DFT results

Formula  Symmetry  Case  Method  Remark  top zone-centre optical mode [cm^-1]  lab value
orthorhombic PZO  Amm2  -  CHGNet 0.3.0 (machine-learned potential)  without LO-TO splitting  510  -
hexagonal WMoSe2Te2  P-6m2  +2.4% (0001) biaxial strain  DFT (LDA)  without LO-TO splitting  328  -
tetragonal CuZn5O6  P-4m2  -  SevenNet-l3i5 (machine-learned potential)  without LO-TO splitting  526  -
half-Heusler VFeSb  -  -  DFT-r2SCAN  without LO-TO splitting  280  -
ThPt2Si2  I4/mmm  -3.6% biaxial strain in the (100) plane  DFT-r2SCAN  without LO-TO splitting  469  -
cubic ordered Mg0.75Zn0.25O  Pm-3m  (001) biaxial strain, ε_∥ = +1.6%, ε_⊥ = 0  DFT-PBE  without LO-TO splitting  499  -
tetragonal NdInOS  P4/nmm  -  MACE-MPA-0 (machine-learned potential)  without LO-TO splitting  472  -
trigonal ordered Cd0.5Hg0.5Te  P3m1  uniaxial strain ε = -2% along [11-20]  PBEsol+D3  without LO-TO splitting  164  -
tantalum(IV) sulfide  -  two-dimensional (2D) nanosheet  DFT-PBE  without LO-TO splitting  366  -
trigonal PbSi7C8  P3m1  -  DFT-PBEsol  without LO-TO splitting  934  -
tetragonal ZrVN2  P4/mmm  -  MACE-MPA-0 (machine-learned potential)  without LO-TO splitting  481  -
hexagonal KSnP  P63mc  -  DFT-PBEsol  without LO-TO splitting  311  -
Pb2RuSnO6  P4/mmm  -  MACE-MPA-0 (machine-learned potential)  without LO-TO splitting  704  -
hexagonal tungsten disulphide  P63/mmc  +2% (0001) biaxial strain  GFN1-xTB (tight binding)  without LO-TO splitting  437  unstrained WS2 (P63/mmc): highest zone-centre phonon 438.3 cm⁻¹ (powder, 300 K, infrared reflectance)
rhombohedral zinc silicon nitride  R3m  -  DFT-PBEsol  without LO-TO splitting  999  -
wurtzite aluminum nitride  -  -  RPBE+D3  without LO-TO splitting  723  AlN (F-43m): highest zone-centre phonon 646 cm⁻¹ (film, infrared spectroscopic ellipsometry)